With r2SCAN+rVV10, we obtain for HfZrCS (P-6m2) a density of states N(E) averaged over approximately E_F ± 0.4 eV of 0.215 states/eV per atom.
Calculations on Nd2MnReGe2 (P-4m2) (1 + 1 superlattice) with PET-OMat-S (machine-learned potential) yield an atomic volume of 21.2 A^3/atom.
Calculations on ScGaInAlN4 (P1) (2 + 2 superlattice) with HSE06 hybrid DFT yield a median optical transition energy of 7.677 eV.
With PET-MAD-S 1.6 (machine-learned potential), we obtain for Ta5Ru (Cmmm) a bulk modulus K of 163 GPa.
Calculations on tetragonal BaAu2Ga2 (#129) with MACE-MPA-0 (machine-learned potential) yield a ΔH_f of -0.59 eV atom⁻¹.
With DD-RSH-CAM, we obtain for SnO (Pbcm) a calculated bandgap energy of 2.44 eV. When SnO (P4/nmm) is measured, the band gap is 0.7 eV (indirect, approximate).
With PBEsol+D3(BJ), we obtain for tetragonal AuCu3 (#139) (remark: doubtful: it includes the strain energy of another functional's geometry) a ΔH_f of -0.01 eV atom⁻¹. Experiment gives AuCu3 (phase not stated) a formation enthalpy of -27.5 kJ/mol (298 K).
Calculations on tetragonal CaMgPb2P4 (#82) (3/3 SL) with DFT (PBEsol) yield an electron effective mass m* of 0.13 m₀.
With r2SCAN meta-GGA, we obtain for orthorhombic BaSrZn4Bi4 (#59) (2/2 SL) (remark: doubtful: the k-mesh, or the interpolation on it, may be too coarse) a density of states N(E) averaged over approximately E_F ± 0.4 eV of 0.271 states/eV per atom.
Calculations on cubic Zn2C (#225) with PBEsol+D3 yield a shear modulus (VRH average) of 70.93 GPa, a VRH-averaged elastic modulus E of 180.8 GPa, an elastic stiffness coefficient c11 of 301.7 GPa, an elastic stiffness coefficient c12 of 49.51 GPa, an elastic stiffness coefficient c44 of 47.29 GPa and a Poisson's ratio (Voigt–Reuss–Hill average) of 0.274.
With r2SCAN meta-GGA, we obtain for LaRhIn2 (Cmcm) a density of states N(E) averaged over approximately E_F ± 0.4 eV of 0.433 states/eV per atom.
With DFT-LDA, we obtain for orthorhombic Pt2Pd2Ni2AlGa (#47) (2/2 SL) a magnetic moment of 0.06 Bohr magnetons per atom.
Calculations on tetragonal Tl2Ag2SeS (#99) (1/1 SL) with rev-vdW-DF2 (remark: doubtful: the gap is so narrow that the bands may be inverted) yield a harmonic average of the effective mass of holes over crystal directions of 0.652 m₀.
Calculations on tetragonal Pd2B (#140) with MACE-MPA-0 (machine-learned potential) yield an atomic volume of 12.1 A^3/atom. As measured, Pd2B (Pnnm) has a volume of 12.47 Å³/atom (diffraction).
With DFT (PBEsol), we obtain for tetragonal CoFeAl4 (#123) a ΔH_f of -0.41 eV atom⁻¹.
With RPA@r2SCAN, we obtain for LiNbO3-type LiTaO3 a ΔH_f of -2.90 eV atom⁻¹. Experimentally, it has a formation enthalpy of -1416 kJ/mol (rhombohedral, powder, 298 K, oxide melt solution calorimetry with thermochemical cycle).
Calculations on a sheet of VSe2H (two monolayers stacked with a 180° twist, selenium above hydrogen) with TASK yield an IP of 5.71 eV.
Calculations on orthorhombic Ga3AsSb2 (#22) with WC (remark: doubtful: it includes the strain energy of another functional's geometry) yield a ΔH_f of 0.02 eV atom⁻¹.
Calculations on HfVSe4 (P-3m1) (1 + 1 superlattice) with sX-LDA yield a calculated bandgap energy of 0.00 eV.
Calculations on a sheet of SiP with r2SCAN meta-GGA yield an EA of 4.47 eV.
With r2SCAN meta-GGA, we obtain for orthorhombic AgCuZrS3 (#63) a crystal density of 5.337 g/cm3, a mean nearest-neighbour (NN) spacing of 2.431 Å, a lattice parameter a of 3.668 Å, a lattice constant b of 12.38 Å, a cell length c of 9.835 Å and an average nearest-neighbor distance around Ag (CN = 6) of 2.894 Å.
Calculations on monoclinic RbAlAs (#12) with PET-OMat-S+D3(BJ) (machine-learned potential) yield a ΔH_f of -0.42 eV atom⁻¹.
Calculations on trigonal Mo3MnSn2C2 (#156) with PET-OMat-S (machine-learned potential) yield a ΔH_f of -0.01 eV atom⁻¹.
With AM05, we obtain for trigonal NaScS2 (#156) a harmonic average of the effective mass of holes over crystal directions of 0.519 m₀.
With TASK, we obtain for HfScRu (Pmma) (2 + 2 superlattice) a calculated bandgap energy of 0.00 eV.
With TASK, we obtain for hexagonal PdNi3 (#194) a density of states N(E) averaged over approximately E_F ± 0.4 eV of 1.479 states/eV per atom, a DOS spin polarization near E_F of -82.99 % and a highest spin magnetic moment among all atomic sites of 0.835 μ_B.
Calculations on monoclinic Zr2Ti2TeSSe6 (#6) (1/1 SL) with rev-vdW-DF2 yield an atomic volume of 24.2 A^3/atom.
With DFT (PBEsol), we obtain for orthorhombic Ti2Cu5Ni5 (#51) (2/2 SL) a Debye temperature Θ_D from the average sound velocity of 445.6 K.
Calculations on tetragonal Ti2Tc2NiPdAl2 (#115) (2/2 SL) with PET-OMat-S (machine-learned potential) yield an atomic volume of 14.2 A^3/atom.
With DFT (PBEsol), we obtain for hexagonal Y2N (#186) a density of states N(E) averaged over approximately E_F ± 0.4 eV of 0.850 states/eV per atom.
Calculations on trigonal Ag2AlGaS4 (#156) (1/1 SL) with r2SCAN meta-GGA yield a harmonic average of the effective mass of holes over crystal directions of 0.640 m₀.
With MACE-MPA-0 (machine-learned potential), we obtain for CrFeCoRu (Pmm2) (2 + 2 superlattice) a ΔH_f of 0.09 eV atom⁻¹.